Computed values

We ran r2SCAN+U on MgFeTi$_4$O$_{10}$ (#38) and found that its formation energy from the elements is -3.06 eV per atom. We ran r2SCAN+rVV10 on LiAg$_4$F$_5$ (#79) and found that its mean atomic volume is 12.4 Å³ per atom. We ran r2SCAN+U on Li4Ni3V3Sb2O16 (Cm) and found that its mean atomic volume is 10.2 Å³ per atom. When Ca3AsN (Pm-3m) is calculated with r2SCAN+rVV10, the density is 3.30 g/cm³, the decomposition energy ΔE$_d$ (compound minus competing phases) is 6 meV per atom and the cohesive energy of the solid is 4.22 eV per atom. As measured, Cu0.5Ni0.5 (alloy, Fm-3m) has a Young's modulus of 200 GPa (film, homogeneous annealed foil, (111) texture, in-plane, microtensile test). We ran PBEsol on L11 NiCu and found that its shear modulus G is 85 GPa and its Young's modulus is 223 GPa. We ran r2SCAN on the Ti$_3$Mo$_3$B$_4$ (113) surface (#38) and found that its surface energy is 3.20 J/m². When Ti$_2$Sn$_3$O$_{10}$ (#113) is calculated with HSE06, the mean atomic volume is 11.3 Å³ per atom. We ran r2SCAN on the La$_3$Tl (211) surface (#221) and found that its surface energy is 0.86 J/m². When Co2SiO4 (Imma) is calculated with r2SCAN+U, the computed energy gap is 2.73 eV. When GeSe (Pnma) is measured, the volume is 22.91 Å³/atom (diffraction). When cubic germanium selenide is calculated with r2SCAN, the mean atomic volume is 22.2 Å³ per atom. When the (110) surface of Ti4As3 (I-43d) is calculated with PBEsol, the surface energy is 1.72 J/m². We ran PBEsol+DMFT at 600 K with a fixed double counting, paramagnetic on MnNiAs (Pnma) and found that its DMFT gap in the paramagnetic phase is 0.0 eV, its maximum DMFT instantaneous local moment √⟨m_z²⟩ is 3.62 μ_B and its largest long-lived local moment of the paramagnet along a single axis from dynamical mean-field theory is 3.45 μ_B.